We ran DFT-LDA on YScGaN3 in P3m1 and found that its enthalpy of formation is -1.53 eV per atom. We ran DFT (PBEsol) on Ti2RuAl in P4/mmm and found that its DOS within ~0.2 eV of EF is 0.969 states/eV per atom, its ⟨vF⟩ is 2.236 10⁵ m/s, its Voigt–Reuss–Hill shear modulus is 53.70 GPa, its VRH Young's modulus is 144.9 GPa, its elastic stiffness c11 is 226.4 GPa and its elastic stiffness c12 is 125.9 GPa. When ZrVC2 in P4/mmm is calculated with r2SCAN meta-GGA, the cell volume per atom is 11.1 A^3/atom. Experiment gives unstrained NbC (Fm-3m) a resistivity of 50 μΩ cm (298 K, approximate value, very pure stoichiometric carbide). We ran DFT (PBEsol) on niobium monocarbide (NbC) in P-6m2 (keeping the WC lattice) and found that its room-temperature resistivity is 29.7 μΩ cm. We ran DFT (PBEsol) on Mo2ZrCN2 in P3m1 and found that its cell volume per atom is 10.6 A^3/atom. As measured, Ti (P6/mmm) at ambient pressure has a shear modulus of 60 GPa (polycrystal, resonant ultrasound), a Young's modulus of 152 GPa (polycrystal, resonant ultrasound), a C11 of 178.9 GPa (300 K, measured polycrystal stiffness), a C12 of 90.2 GPa (300 K, measured polycrystal stiffness), a C13 of 60.8 GPa (300 K, measured polycrystal stiffness) and a C33 of 228.4 GPa (300 K, measured polycrystal stiffness). When titanium (Ti) in P6/mmm (P = 12 GPa) is calculated with PET-OMAD-S (machine-learned potential), the Voigt–Reuss–Hill shear modulus is 59.46 GPa, the VRH Young's modulus is 156.7 GPa, the elastic stiffness c11 is 253.9 GPa, the elastic stiffness c12 is 115.8 GPa, the elastic stiffness c13 is 79.47 GPa and the elastic stiffness c33 is 237.5 GPa. When white tin (tin) is calculated with DFT (PBEsol), the (ρλ)_ab is 7.790 10⁻¹⁶ Ω m² and the ρλ along the c-axis is 8.841 10⁻¹⁶ Ω m². We ran DFT (PBEsol) on ordered Sc0.5Al0.5N in P3m1 (+2.4% (0001) biaxial strain) and found that its lowest Γ-point phonon frequency excluding acoustic modes (imaginary reported as negative) is 236.5 cm-1. We ran HSE06@PBE on ordered CdS0.5Se0.5 in P-4m2 ((001) biaxial strain, ε∥ = -2.4%, ε⊥ = 0) and found that its theoretical band gap is 1.72 eV. In the lab, unstrained C (diamond, Fd-3m) shows a smallest direct gap of 7.3 eV. When carbon (C) in Fd-3m (uniaxial strain ∥ [001]: +1.6%) is calculated with DFT (PBEsol), the theoretical minimum vertical band gap is 5.386 eV. When BaSr2Al3Ge3H3 in R3 is calculated with PET-OMAD-S (machine-learned potential), the cell volume per atom is 19.4 A^3/atom. We ran HSE06 hybrid DFT on ordered Hf0.5Ti0.5O2 in I41/amd (keeping the HfSiO4 lattice) and found that its theoretical minimum vertical band gap is 5.771 eV. When frohbergite (iron ditelluride) is calculated with DFT-LDA (remark: doubtful), the DOS within ~0.2 eV of EF is 0.129 states/eV per atom. We ran r2SCAN meta-GGA on CaSn2Sb2 in P-3m1 and found that its cell volume per atom is 32.2 A^3/atom. When rhodium aluminide (RhAl) in R-3m is calculated with DFT (PBEsol), the elastic stiffness c44 is 107.0 GPa, the ω_max(Γ) of the simulation cell is 322.6 cm-1, the polycrystalline Poisson's ratio ν (Hill average) is 0.277, the polycrystalline longitudinal sound velocity is 6.646 km/s, the transverse elastic wave velocity in the polycrystal is 3.694 km/s and the Debye temperature from elastic constants is 519.1 K. When NaHgF2 in R-3m is calculated with DFT (PBEsol), the cell volume per atom is 16.0 A^3/atom. When ordered YSc0.5In0.5N2 in P4mm is calculated with r2SCAN meta-GGA, the cell volume per atom is 13.5 A^3/atom. When gamma-TiCu is calculated with DFT (PBE), the DOS within ~0.2 eV of EF is 0.624 states/eV per atom and the ⟨vF⟩ is 3.792 10⁵ m/s. We ran DFT (PBEsol) on LiAlGe in P4/nmm and found that its compression modulus is 44 GPa. When InAuAgSb in P3m1 is calculated with DFT-LDA, the DOS within ~0.2 eV of EF is 0.338 states/eV per atom and the ⟨vF⟩ is 9.588 10⁵ m/s. Experiment gives unstrained InP (cubic, F-43m) a density of 4.81 g/cm³ (300 K). When indium phosphide (InP) (uniaxial strain ∥ [001]: -0.75%) is calculated with DFT (PBEsol), the mass per unit volume is 4.776 g/cm3, the mean nearest-neighbour (NN) spacing is 2.544 Å, the shortest In nearest-neighbour distance is 2.544 Å, the longest In bond length in the first coordination shell is 2.544 Å and the average transverse strain is 0.270 %. As measured, LiI (P63mc) has an optical gap of 6.12 eV (film, exciton spectrum). We ran GW (G0W0 from PBE) on wurtzite lithium iodide and found that its theoretical band gap is 6.29 eV. We ran PET-OMat-S (machine-learned potential) on hcp Cd in P63/mmc (at 1 GPa) and found that its lowest Γ-point phonon frequency excluding acoustic modes (imaginary reported as negative) is 35.18 cm-1. We ran BLYP+D3 on GaAl2P2As in I-4m2 and found that its lowest Γ-point phonon frequency excluding acoustic modes (imaginary reported as negative) is 100.1 cm-1. We ran PET-OMat-S (machine-learned potential) on Ag3Rh in P-6m2 (keeping the Ru3Rh lattice) and found that its lowest Γ-point phonon frequency excluding acoustic modes (imaginary reported as negative) is 86.67 cm-1. We ran mBJ on ZrSiC2 in R3m (uniaxial strain ∥ [0001]: +1.5%) and found that its hole effective mass (harmonic mean over directions) is 0.731 m_0. In experiments on In (A6, I4/mmm) at ambient pressure, the shear modulus is 3.68 GPa. In experiments on In (I4/mmm) at ambient pressure, the Young's modulus is 10.4 GPa (293 K) and the C11 is 44.5 GPa (single crystal, 293 K). In experiments on In (bct, I4/mmm) at ambient pressure, the C33 is 45.15 GPa (single crystal, 300 K). In experiments on In (tetragonal, I4/mmm) at ambient pressure, the C12 is 40.06 GPa (single crystal, 300 K, adiabatic) and the C13 is 41.51 GPa (single crystal, 300 K, adiabatic). When bct indium (P = 4 GPa) is calculated with PET-OMAD-S (machine-learned potential) (remark: doubtful: it relaxed to a cell whose proportions differ from the given one's by over 8%), the Voigt–Reuss–Hill shear modulus is 8.46 GPa, the VRH Young's modulus is 24.25 GPa, the elastic stiffness c11 is 79.01 GPa, the elastic stiffness c12 is 42.11 GPa, the elastic stiffness c13 is 58.27 GPa and the elastic stiffness c33 is 64.52 GPa. When TiAgCuAl in P4mm is calculated with r2SCAN meta-GGA, the cell volume per atom is 15.0 A^3/atom. Experimentally, SnS2 (P-3m1) has a band gap of 2.1 eV (n-type). We ran PBE+D3 on 2H-tin disulfide (+0.5% (0001) biaxial strain) and found that its theoretical band gap is 1.34 eV. We ran DFT (PBEsol) on hexagonal Na3P in P63/mmc (+2% biaxial strain in the (0001) plane) and found that its strain perpendicular to the (0001) plane is -0.382 %. When B2 MgLa in Pm-3m (uniaxial strain ∥ [001]: -1%) is calculated with r2SCAN meta-GGA, the DOS within ~0.2 eV of EF is 1.008 states/eV per atom, the ⟨vF⟩ is 3.504 10⁵ m/s, the Drude plasma energy ħω_p averaged over directions is 3.591 eV, the ωp (basal plane) is 3.630 eV, the Drude plasma energy ħω_p along the c axis is 3.511 eV and the (ρλ)_avg over directions is 15.81 10⁻¹⁶ Ω m². We ran LAK on Y3MgTl2 in P-3m1 (remark: doubtful: it includes the strain energy of another functional's geometry) and found that its YTl–YMg mixing energy (Pm-3m endmembers as reference) is -47.81 meV per atom.